Simulation summary

vdW-DF2 gives AlB₃N₃Sb (No. 8) a density of states within about 0.2 eV of the Fermi level of 0.101 states/eV per atom. HSE12 gives δ′-NbN (uniaxial strain ∥ [0001]: +0.8%) a density of states within about 0.2 eV of the Fermi level of 0.109 states/eV per atom, an energy relative to the unstrained cell of 1.455 meV/atom and a uniaxial stress, positive in tension of 5.471 GPa. DFT (r2SCAN) gives bcc Pb a density of states within about 0.2 eV of the Fermi level of 0.569 states/eV per atom, a mean Fermi velocity of 13.64 10⁵ m/s and an energy relative to the fcc structure of 34.74 meV/atom. HSE03 predicts that VMo (Fd-3m) has a density of states within about 0.2 eV of the Fermi level of 0.763 states/eV per atom and a mean Fermi velocity of 5.867 10⁵ m/s. HSE12+SOC predicts that YSi₂ (No. 12) has a density of states within about 0.2 eV of the Fermi level of 0.261 states/eV per atom. AM05 gives ScRh₃ (No. 194) a density of states within about 0.2 eV of the Fermi level of 0.791 states/eV per atom. DFT-PBEsol predicts that AgAlTe₂ (No. 31) (under biaxial strain of +1.6% in the (100) plane) has a density of states within about 0.2 eV of the Fermi level of 0.026 states/eV per atom, an energy relative to the unstrained cell of 3.327 meV/atom and a mean in-plane stress, positive in tension of 1.114 GPa. HISS gives Re2GaC (R3m) a density of states within about 0.2 eV of the Fermi level of 0.527 states/eV per atom and a mean Fermi velocity of 4.570 10⁵ m/s. DFT-PBEsol gives Cu₂HgGeS₂Te₂ (No. 42) (under biaxial strain of +1.6% in the (010) plane) a density of states within about 0.2 eV of the Fermi level of 0.143 states/eV per atom, an energy relative to the unstrained cell of 4.165 meV/atom and a mean in-plane stress, positive in tension of 1.711 GPa. r2SCAN+D3(BJ) predicts that Ga₂AlN₂As (No. 156) has a density of states within about 0.2 eV of the Fermi level of 0.092 states/eV per atom. SOGGA predicts that Sr₂Mn₃As₂O₂ (No. 119) has a density of states within about 0.2 eV of the Fermi level of 0.505 states/eV per atom, a spin polarisation near the Fermi level of -26.03 % and a largest spin moment on one atom of 3.812 μB. Experiment gives Sr2Mn3As2O2 (I4/mmm) an ordered moment of 3.5 μB (for Mn, 4 K, neutron powder diffraction). LAK predicts that SrNi2In3 (P6/mmm) has a density of states within about 0.2 eV of the Fermi level of 0.696 states/eV per atom. hybrid DFT (HSE06) gives NbB₃ (No. 166) a density of states within about 0.2 eV of the Fermi level of 0.314 states/eV per atom, a shear modulus (Hill average) of 202.6 GPa, a Young's modulus (Hill average) of 479.0 GPa, an elastic constant C11 of 568.0 GPa, an elastic constant C12 of 96.59 GPa and an elastic constant C13 of 128.9 GPa. optB88-vdW gives Cu₂Al₇ (No. 162) (in the unit cell of Ag₂Al₇) (remark: doubtful) a density of states within about 0.2 eV of the Fermi level of 0.362 states/eV per atom. hybrid DFT (HSE06) predicts that Zr₄AgGa (No. 97) (uniaxial strain ∥ [100]: -1.6%) has a density of states within about 0.2 eV of the Fermi level of 0.815 states/eV per atom. revTPSS gives SrLa (No. 129) (in the unit cell of CaLa) a density of states within about 0.2 eV of the Fermi level of 1.158 states/eV per atom. hybrid DFT (HSE06) predicts that Mg₂NiAg₃ (No. 166) has a density of states within about 0.2 eV of the Fermi level of 0.325 states/eV per atom. DFT (r2SCAN) gives InVO₂ (No. 166) (applied [0001]–[11̄00] shear of +3%) a density of states within about 0.2 eV of the Fermi level of 0.522 states/eV per atom, a mean Fermi velocity of 1.939 10⁵ m/s, a spin polarisation near the Fermi level of 78.03 %, a largest spin moment on one atom of 1.549 μB, an energy relative to the unstrained cell of 1.215 meV/atom and a shear stress of 0.974 GPa. r2SCAN+D3(BJ)-ATM predicts that Ba-I (under biaxial strain of +3% in the (001) plane) has a density of states within about 0.2 eV of the Fermi level of 1.271 states/eV per atom, a mean Fermi velocity of 3.828 10⁵ m/s, a Drude plasma energy (mean over directions) of 2.835 eV, a Drude plasma energy (in the basal plane) of 2.871 eV, a Drude plasma energy (along c) of 2.763 eV and a resistivity times mean free path, ρλ (mean over directions) of 26.23 10⁻¹⁶ Ω m². r2SCAN-L gives Mg₅PdGa (No. 123) a density of states within about 0.2 eV of the Fermi level of 0.327 states/eV per atom. DFT (r2SCAN) gives MgHf₃N₄ (No. 221) (applied [001]–[110] shear of +1.2%) a density of states within about 0.2 eV of the Fermi level of 0.143 states/eV per atom, an energy relative to the unstrained cell of 0.885 meV/atom and a shear stress of 2.115 GPa. hybrid DFT (HSE06) gives PbGe₃ (No. 115) (in the unit cell of SnGe₃) a density of states within about 0.2 eV of the Fermi level of 0.035 states/eV per atom. r2SCAN+rVV10 gives HfVS₂Te₂ (No. 187) (in the unit cell of HfMoS₂Te₂) a density of states within about 0.2 eV of the Fermi level of 0.334 states/eV per atom, a spin polarisation near the Fermi level of -9.60 % and a largest spin moment on one atom of 1.291 μB. hybrid DFT (HSE06) gives Mg₂LaInSi (No. 107) a density of states within about 0.2 eV of the Fermi level of 0.465 states/eV per atom.